compound, symmetry, system, functional, result, measured
potassium sodium iodide (KNa4I5), Immm, -, HSE06, lattice parameter a 4.653 Å; lattice constant b 6.692 Å; lattice constant c 23.44 Å; density 3.483 g cm⁻³; mean NN distance 3.248 Å, -
cadmium zinc selenide (CdZn3Se4), P-4m2, -, PET-OMat-S (machine-learned potential), bulk modulus 53 GPa, -
LaBi2O4Cl, P4/mmm, (001) plane strained biaxially by +1%, TASK, energy at which optical absorption first reaches 10 per micrometre 4.425 eV; reflectance at 589 nm 13.61 %; index of refraction at 589 nm 2.169; optical extinction coefficient at a wavelength of 589 nm 0.000; index of refraction at 193 nm 2.646; optical extinction coefficient at a wavelength of 193 nm 0.931, -
Al4BP5, I-4m2, -, GFN1-xTB (tight binding), single-crystal elastic constant C44 50.64 GPa; Poisson's ratio (Hill) 0.283; empirical-model Hv 6.255 GPa; isotropic aggregate V_P 7.669 km/s; transverse elastic wave velocity in the polycrystal 4.217 km/s; Debye temperature (elastic) 519.9 K, -
Mg3ZnSeTe3, P3m1, -, r2SCAN, calculated minimum direct band gap 2.098 eV, -
pyrochlore Bi2Sn2O7, Fd-3m, +2% uniaxial strain along [110], revTPSS, volume per atom 13.8 A^3/atom, -
hafnium niobium iron germanide (Hf2NbFe4Ge4), Immm, -, MACE-MPA-0 (machine-learned potential), G_VRH 72.62 GPa; Young's modulus (Voigt–Reuss–Hill average) 191.0 GPa; Poisson's ratio (Hill) 0.315; isotropic aggregate V_P 5.227 km/s; transverse elastic wave velocity in the polycrystal 2.716 km/s; Debye temperature (elastic) 368.8 K, -
MnCr2SiSe6, R3, -, PBEsol+DMFT, largest long-lived d-shell local moment in the paramagnetic state 4.367 Bohr magnetons; largest instantaneous d-shell moment m_inst 4.423 Bohr magnetons, -
Cr-Ir-Rh compound CrIr2Rh, P4/mmm, -, r2SCAN, DOS within ~0.2 eV of E_F 0.767 states/eV per atom; average band velocity magnitude at E_F 5.519 10⁵ m/s; near-E_F spin polarization 33.49 %; largest atomic spin magnetic moment 2.561 Bohr magnetons, -
sodium cadmium arsenide (Na4CdAs2), R-3m, (0001) plane strained biaxially by +1.2%, PBEsol, volume per atom 28.6 A^3/atom, -
Heusler Co2MnGa, Fm-3m, -, r2SCAN, lattice parameter a 5.680 Å; density 8.790 g cm⁻³; mean NN distance 2.460 Å, a = 5.764 Å (X-ray diffraction)
indium aluminum arsenide (InAlAs2), P3m1, (11-20) plane strained biaxially by -1%, HSE06, calculated band gap E_g 1.45 eV, -